First-principles data

Crystal	Space group	Method	Shear modulus [GPa]	Young's modulus [GPa]	measured
Al$_{2}$CaPt	Cmcm	r2SCAN meta-GGA	46	112	-
MoZn$_{3}$	Pm-3m	DFT (PBEsol)	88	222	-
Al$_{18}$BiMn$_{8}$Ni$_{9}$	C2/m	r2SCAN meta-GGA	61	156	-
GaTa$_{2}$	I4/mcm	r2SCAN meta-GGA	131	324	-
WFeB	Pnma	r2SCAN meta-GGA	178	441	-
CFN$_{2}$Pr	Cmcm	r2SCAN+rVV10	48	128	-
Ga$_{8}$O$_{24}$ScV$_{7}$	P-3m1	r2SCAN+U	69	188	-
cinnabar-type HgSe	-	r2SCAN meta-GGA	11	26	HgSe (F-43m): shear modulus 14.8 GPa (isotropic average of measured elastic constants)